Calculated properties

Q: What does hybrid DFT (HSE06) give for scheelite-type RuKO4 (remark: doubtful)?
A: The computed band gap is 1.29 eV.

Task: estimate the HISS+SOC result for the (100) surface plane of Ni5Nb3Sb5 (space group C2) (d_slab = 13.8 Å).
Answer: computed band gap 0.00 eV

Q: What does hybrid DFT (HSE06) give for the (100) surface plane of Ni3Pt (space group I4/mmm) (d_slab = 7.2 Å)?
A: The computed band gap is 0.00 eV.

Q: What does DFT (LDA) give for the (10-10) surface plane of CrGe (space group P6/mmm) (d_slab = 14.3 Å)?
A: The computed band gap is 0.00 eV.

Q: What does hybrid DFT (HSE06) give for the (110) surface plane of Y4Mg5Ca (space group P4/mmm) (d_slab = 10.7 Å)?
A: The computed band gap is 0.00 eV.

Task: estimate the r²SCAN+rVV10 result for the (11-20) surface plane of Ta2SrO6 (space group P-31m) (d_slab = 10.6 Å).
Answer: computed band gap 4.68 eV
In experiments on bulk Ta2SrO6 (Pnma), the band gap is 4.4 eV (powder, diffuse-reflection absorption spectroscopy).

Task: estimate the HISS result for a film, in (100) orientation, of Cu2Ba2O3 (~13 Å thick, indexed on the ordered crystal's axes).
Answer: computed band gap 3.85 eV

Task: estimate the HISS result for Ti6N5 (space group C2/m).
Answer: computed band gap 0.00 eV

Task: estimate the HSEsol result for the (010) surface plane of Ag3BrI2 (space group Imm2) (d_slab = 13.5 Å).
Answer: computed band gap 2.62 eV

Task: estimate the LAK result for Hf3Te (space group I-4).
Answer: computed band gap 0.00 eV

Task: estimate the hybrid DFT (HSE06) result for Pt8Ru (space group I4/mmm).
Answer: computed band gap 0.00 eV

Task: estimate the DFT-PBEsol result for the (010) surface plane of ordered Hf0.5Ti0.5N (space group Pmmn) (d_slab = 6.6 Å).
Answer: computed band gap 0.00 eV

Q: What does HISS give for the (100) surface plane of NiNbSi2 (space group P4/nmm) (d_slab = 8.9 Å)?
A: The computed band gap is 0.00 eV.

Q: What does EV93 give for AuCuIn4 (space group P4/mmm)?
A: The computed band gap is 0.00 eV.

Q: What does hybrid DFT (HSE06) give for Ag2Pd5Sc (space group I4/mmm)?
A: The computed band gap is 0.00 eV.

Task: estimate the HISS+SOC result for a (010) film of Tl2Se5 (about 12 Å thick, with S for the outermost Se).
Answer: computed band gap 0.98 eV

Task: estimate the hybrid DFT (HSE06) result for the (001) surface plane of Pd8Fe2Cr (space group C2/m) (d_slab = 11.6 Å) (remark: not the ground state).
Answer: computed band gap 0.00 eV

Q: What does HSE06+D3 give for Bi2Te2S (space group C2/m)?
A: The computed band gap is 0.75 eV.
Experimentally, Bi2Te2S (R-3m) has a band gap of 0.22 eV (polycrystal, from the Seebeck coefficient against temperature).

Q: What does DFT-PBEsol give for the (100) surface plane of Ir4In2CaGe4 (space group I-42m) (d_slab = 10.3 Å)?
A: The computed band gap is 0.00 eV.

Q: What does HSE06+D3(BJ) give for Bi2Sb4S4Te5 (space group Cm)?
A: The computed band gap is 0.39 eV.

Q: What does hybrid DFT (HSE06) give for Sn2V (space group I4/mcm)?
A: The computed band gap is 0.00 eV.

Q: What does hybrid DFT (HSE06) give for a film, in (001) orientation, of Sn6Co4Ca (thickness t ≈ 9 Å (ordered-cell indices), Ge substitution at the outermost Sn sites)?
A: The computed band gap is 0.00 eV.

Q: What does sX-LDA give for a sheet of Ga2SeS (space group Pmn21) (2 layers)?
A: The computed band gap is 2.24 eV.

Q: What does hybrid DFT (HSE06) give for TaYO4 (space group I4_1md)?
A: The computed band gap is 4.86 eV.
As measured, TaYO4 (phase not stated) has an optical gap of 5.1 eV (undoped, absorption and luminescence spectra).

Q: What does PBEsol+DMFT give for the (10-11) surface of HfFe6Sn6 (space group P6/mmm) (4.1 Å film) (remark: not the ground state)?
A: The computed band gap is 0.00 eV.

Q: What does hybrid DFT (HSE06) give for MgAgAs-type SnAuTm?
A: The computed band gap is 0.00 eV.

Q: What does HSEsol give for the (100) surface plane of Ag2MgSiS4 (space group I-42m) (d_slab = 11.0 Å)?
A: The computed band gap is 2.57 eV.

Task: estimate the DD-r²SCANH result for Sr2SiF8 (space group C2/m).
Answer: computed band gap 12.40 eV

Task: estimate the hybrid DFT (HSE06) result for a film, in (001) orientation, of CmAs (t ≈ 12 Å, Sn replacing the outermost Cm atoms).
Answer: computed band gap 0.00 eV

Q: What does DFT (r2SCAN) give for the (110) surface plane of chalcopyrite BeGeN2 (d_slab = 8.9 Å)?
A: The computed band gap is 2.45 eV.
In experiments on bulk BeGeN2 (Pmc21), the band gap is 4.9 eV (powder, diffuse reflectance).

Task: estimate the DFT-PBEsol result for the (100) surface plane of ordered In0.2Ga0.8Sb (space group Imm2) (d_slab = 8.8 Å).
Answer: computed band gap 0.55 eV

Task: estimate the hybrid DFT (HSE06) result for the (100) surface plane of Ni5Co4 (space group I4/mmm) (d_slab = 14.7 Å).
Answer: computed band gap 0.00 eV